## rock-salt ZrN (Fm-3m), +1% uniaxial strain along [001]
PET-MAD-S 1.6 (machine-learned potential) results
mean atomic volume: 12.3 A^3/atom
observed: unstrained ZrN (Fm-3m): volume = 11.99 Å³/atom (diffraction)

## ReCr6Ca4O16 (No. 5)
PBE+U results
unit-cell parameter a: 14.07 Å
cell length b: 8.725 Å
c-axis length: 9.951 Å
angle between the a and c axes of the conventional cell: 134.3 degrees

## cubic ZrBaO3, (001) in-plane biaxial strain of +4.5%
DFT (PBE) results
E_strain: 53.16 meV per atom
half-trace of the in-plane stress tensor (compression negative): 11.54 GPa

## ZnMn4O8 (No. 12)
RPBE results
largest atomic spin magnetic moment: 3.801 μ_B